DFT results

1. ZrCr<sub>6</sub>Ge<sub>6</sub> [P6/mmm, No. 191]: DFT (r2SCAN) cell volume per atom 13.8 Å3/atom
2. CaGeTe2 [Fd-3m]: WC strong-absorption onset (α = 10 μm⁻¹) 1.852 eV, reflectance at 589 nm 50.48 %, n at 589 nm 5.570, k at 589 nm 1.352, n at 193 nm 0.635, k at 193 nm 1.450
3. CH<sub>3</sub>SiNO [Pnma, No. 62], pressurized to 6 GPa: DFT (LDA) calculated energy gap 4.88 eV
4. Hf<sub>5</sub>Bi<sub>4</sub> [I4/m, No. 87]: DFT (LDA) cell volume per atom 24.5 Å3/atom
5. Co3Ni [I4/mmm], +2% uniaxial strain along [110]: DFT (r2SCAN) lattice parameter a 3.549 Å, lattice constant c 13.67 Å, D<sub>calc</sub> 9.087 g/cm3, mean NN distance 2.461 Å, shortest Ni–X distance (X in the first shell) 2.458 Å, distance from Ni to its farthest first-shell neighbor 2.529 Å
6. ZnGa<sub>2</sub>SiO<sub>6</sub> [P-6m2, No. 187]: rev-vdW-DF2 cell volume per atom 10.7 Å3/atom
7. HfCuSiP [P4/nmm, No. 129]: MACE-MPA-0 (machine-learned potential) lowest optical phonon frequency at Γ (imaginary shown as negative) 87.21 1/cm
8. C<sub>9</sub>H<sub>4</sub>Cl<sub>3</sub>IO [P-1, No. 2], pressurized to 3 GPa: DFT (LDA) calculated energy gap 3.13 eV
9. Rb<sub>2</sub>KNb<sub>3</sub>O<sub>9</sub> [P3m1, No. 156], pressurized to 12 GPa: OFR2 cell volume per atom 12.3 Å3/atom
10. SnPtS2Te2 [Imm2], +2% uniaxial strain along [010], other dimensions held: hybrid DFT (HSE06) (remark: doubtful) calculated energy gap 0.23 eV
11. Ba<sub>2</sub>CaNbSe<sub>6</sub> [C2/m, No. 12]: DFT (PBEsol) calculated energy gap 0.00 eV
12. Mg<sub>2</sub>AgO<sub>6</sub>I [R3, No. 146]: PBEsol+D3(BJ) calculated energy gap 0.57 eV
13. B<sub>3</sub>Al<sub>4</sub>As<sub>6</sub>Sb [Imm2, No. 44]: hybrid DFT (HSE06) cell volume per atom 19.3 Å3/atom
14. Cu4InGaAl2S8 [Amm2], -1% uniaxial strain along [100]: DFT (r2SCAN) cell volume per atom 19.0 Å3/atom
15. lithium aluminium oxide [P6<sub>3</sub>/mmc, No. 194], pressurized to 4 GPa: DFT (r2SCAN) cell volume per atom 9.5 Å3/atom; vs observed: LiAlO2 (P41212) at ambient pressure: volume = 10.43 Å³/atom (345 K, diffraction)
16. Cs<sub>2</sub>CuAsCl<sub>6</sub> [Fm-3m, No. 225]: hybrid DFT (HSE06) cell volume per atom 26.7 Å3/atom
17. chromium(III) nitride [I4/mmm, No. 139], -2% (110) biaxial strain: PET-OMat-S (machine-learned potential) cell volume per atom 8.6 Å3/atom; vs observed: unstrained CrN (Fm-3m): volume = 8.92 Å³/atom (diffraction)
18. Ni<sub>5</sub>Ge [Cmme, No. 67], FM spin arrangement: DFT (r2SCAN) cell volume per atom 10.9 Å3/atom
19. bcc argon: HSE06+BSE binding energy of the first direct exciton 2.508 eV, E<sub>X</sub> (lowest bright state) 7.668 eV, 589 nm refractive index with excitonic contributions included 1.392; vs observed: Ar (solid, Fm-3m): exciton binding energy = 2.08 eV (20 K, n = 1 exciton, including central cell correction, vacuum ultraviolet reflectance), refractive index = 1.29 (at 488 nm, 60 K)
20. In<sub>4</sub>BiS<sub>3</sub> [I4/mmm, No. 139], pressurized to 3 GPa: BEEF-vdW calculated energy gap 0.00 eV
21. manganese diboride [P6/mmm, No. 191], uniaxial [0001] strain of +2.4%: rVV10+SOC magnetization M 0.00 μB/atom; vs observed: unstrained MnB2 (AlB2 type, P6/mmm): saturation moment per atom = 0.0833 μB (bulk magnetic measurements)
22. NbNi<sub>7</sub> [Fm-3m, No. 225]: hybrid DFT (HSE06) calculated energy gap 0.00 eV
23. spinel nickel cobalt sulphide, -3% (001) biaxial strain: PET-MAD-S 1.6 (machine-learned potential) cell volume per atom 13.8 Å3/atom
24. Sc<sub>3</sub>Zr<sub>2</sub>Co<sub>2</sub> [C2/m, No. 12], pressurized to 8 GPa: DFT (PBEsol) cell volume per atom 17.3 Å3/atom